Crystal & Symmetry & System & Functional & Formation energy per atom [eV atom⁻¹] & expt. \\
\hline
Co$_2$Gd$_3$P$_5$ & I4/mmm & - & r²SCAN & -1.16 & - \\
Li5Pd8Pb3 & Pm-3m & - & r²SCAN+rVV10 & -0.42 & - \\
LaO$_2$Tl & R-3m & - & r²SCAN & -2.45 & - \\
CDyRu$_2$Si & Cmcm & - & r²SCAN & -0.70 & - \\
B$_2$CErRh$_2$ & I4/mmm & - & r²SCAN & -0.67 & - \\
Ga$_4$Ir$_4$Sn & P4mm & non-spin-polarized & r²SCAN & -0.35 & - \\
OSe$_2$W & P4/nbm & - & r²SCAN+rVV10 & -0.74 & - \\
Cs$_2$In$_9$Lu$_6$ & Cmmm & - & GGA-PBE & -0.24 & - \\
AlEuF$_5$ & C2/m & - & r²SCAN & -3.93 & - \\
h-BN-type MgO & - & - & r²SCAN & -2.91 & MgO (NaCl type, Fm-3m): formation enthalpy = -601.7 kJ/mol (298 K) \\
AgCd$_3$Te$_4$ & P-43m & - & GGA-PBE & -0.31 & - \\
As$_2$CaMgSr & Cmc2$_1$ & - & r²SCAN+rVV10 & -1.30 & - \\
AuLiMgSn & F-43m & - & r²SCAN & -0.32 & - \\
AgMgNaSr & P4/nmm & - & r²SCAN & -0.15 & - \\
Tl2AlBS4 & C2 & - & r²SCAN & -0.73 & - \\
Al$_3$AsLi$_2$O$_8$ & R-3m & - & r²SCAN & -2.65 & - \\
FeNa$_3$O$_4$ & C2/m & - & r²SCAN+U & -1.47 & - \\
cubic Cl$_2$Sr & - & - & r²SCAN & -2.85 & formation enthalpy = -828.4 kJ/mol, or -2.862 eV/atom (298 K) \\
AlF$_6$MgNa & Imma & - & r²SCAN & -3.65 & - \\
InMg$_3$P$_3$ & P2$_1$/c & - & r²SCAN & -0.63 & - \\
ordered CuIn$_{0.5}$Al$_{0.5}$O$_2$ & C2/c & - & r²SCAN & -1.76 & - \\
As$_2$BaV$_2$ & I4/mmm & - & r²SCAN & -0.88 & - \\
Ni$_2$Si$_2$Th & I4/mmm & - & r²SCAN & -0.86 & - \\
Ba$_2$Si & Pnma & - & r²SCAN & -0.45 & formation enthalpy = -107 kJ/mol, or -0.371 eV/atom (powder, Knudsen effusion vapour pressures) \\